1. SrMnO2Br (Cmcm): r2SCAN+U largest atomic moment 3.22 μB, magnetisation 0.00 T, lead of parallel spins over the best other order -44 meV per magnetic atom
2. Ca3VO6 (Cmc21): r2SCAN, with HSE06's ε∞ static dielectric constant 12
3. Ti3Sn7O20 (Cmmm): r2SCAN meta-GGA density 6.18 g/cm³, energy above competing phases 30 meV/atom, cohesive energy 5.37 eV/atom
4. AgRu2V3O12 (P-1): r2SCAN+U volume 13 Å³ per atom
5. ideal beta-cristobalite GaPO4: DFT (PBEsol) formation energy -2.1 eV per atom; vs experimental value: GaPO4 (trigonal, P3121): formation enthalpy = -1413 kJ/mol
6. Nb3Se2 (I4/mmm): phonons alone in r2SCAN, at 300 K mean free path of electrons at 300 K in r2SCAN 7.7 nm
7. hexagonal VSi2: Meep, on r2SCAN+rVV10 wire-grid extinction ratio at 365 nm 36.0 dB, wire-grid transmittance at 365 nm 61 %
8. ScCuCd2 (I4/mmm): r2SCAN meta-GGA density 7.41 g/cm³, energy above competing phases 41 meV/atom, cohesive energy 2.73 eV/atom, states at Fermi level 0.67 per eV per atom
9. Ti2MnB2 (P4/mbm): r2SCAN meta-GGA lowest plasma frequency of any direction 2.52 eV, highest plasma frequency of any direction 4.48 eV, plasma frequency along a 2.52 eV, plasma frequency along b 2.52 eV, plasma frequency along c 4.48 eV, root-mean-square Fermi velocity 4.16 10⁵ m/s
10. Ca2CdSb2 (Pnma), wavelength: 430, thickness: 400, diameter: 20, bias: 0.8, gap: HSE06, bands: semilocal, shift: 0.38: AMSET (on r2SCAN's bands) (remark: with an input set by hand) mobility of electrons in the photodiode 60.3 cm²/(V s), mobility of holes in the photodiode 99.0 cm²/(V s)
11. CuGaSnS4 (I-4): Boltzmann equation in r2SCAN share of the lattice thermal conductivity that is tunnelling between modes at 300 K by the Boltzmann equation in r2SCAN 0.74 %, ratio of the lattice thermal conductivity in r2SCAN at 300 K in the best direction to that in the worst 1.34, lattice thermal conductivity in r2SCAN at 300 K in the worst direction 8.95 W/(m K), mean width of the phonons, as a share of their frequency, in r2SCAN at 300 K 1.4 %, mean lattice thermal conductivity at 300 K by the Boltzmann equation in r2SCAN 9.96 W/(m K)
12. NaCd4P3 (R-3m), (10-14) facet: r2SCAN+rVV10 surface energy 0.6 J/m²
13. MgSn2O3 (Pnma), temperature: 300: Boltzmann equation in PET-MAD, on a structure that the potential relaxed and DFT didn't share of the lattice thermal conductivity that is tunnelling between modes at 300 K by the Boltzmann equation in a learned potential 9.72 %, share of the heat-carrying phonons' scattering that is by four-phonon collisions at 300 K by the Boltzmann equation in a learned potential 9.4 %, free path beyond which half of the heat is carried at 300 K by the Boltzmann equation in a learned potential 16.9 nm, lattice thermal conductivity along a at 300 K by the Boltzmann equation in a learned potential 3.11 W/(m K), lattice thermal conductivity along b at 300 K by the Boltzmann equation in a learned potential 5.05 W/(m K), lattice thermal conductivity along c at 300 K by the Boltzmann equation in a learned potential 2.63 W/(m K)
14. CsBeSbSe3 (P21/c): HSE06 hybrid DFT computed least direct gap 2.85 eV
15. GdInSe2 (R-3m): r2SCAN meta-GGA bulk modulus 40 GPa
16. PrNdSb4 (C2/m), wavelength: 633, thickness: 10: r2SCAN meta-GGA yellowness b* 1, chroma C* 4, share of sunlight that a flat surface absorbs 45 %, transmittance of daylight through a film 10 nm thick 36 %, width of the hyperbolic range of photon energy 0.51 eV, contrast of the reflectance between polarisations at 633 nm 12 points
17. pyrite-type PdSb2: r2SCAN meta-GGA magnetic moment 0.0 μB per atom
18. Hf3ZrO8 (P1): r2SCAN meta-GGA bulk modulus 202 GPa
19. ErCrO4 (I41/amd): r2SCAN+U volume 13 Å³ per atom; vs experimental value: volume = 12.84 Å³/atom (diffraction)
20. CaAg6Al6 (Immm): r2SCAN meta-GGA density 6.18 g/cm³, energy above competing phases 12 meV/atom, cohesive energy 3.30 eV/atom, states at Fermi level 0.23 per eV per atom
21. Ba2Al2Br (P63/mmc): r2SCAN+rVV10 shear modulus 22 GPa, Young's modulus 55 GPa
22. CaLa2C (P-3m1): r2SCAN meta-GGA density 4.31 g/cm³, cohesive energy 4.54 eV/atom
23. RbCuHfSe3 (P21/m): strained cells' stresses (r2SCAN) longitudinal modulus, as AMSET was given it 63 GPa
24. Tl5Sb10As3S22 (P1): DD-r2SCANH with spin-orbit coupling excess of the least direct gap over the band gap by DD-r2SCANH 0.12 eV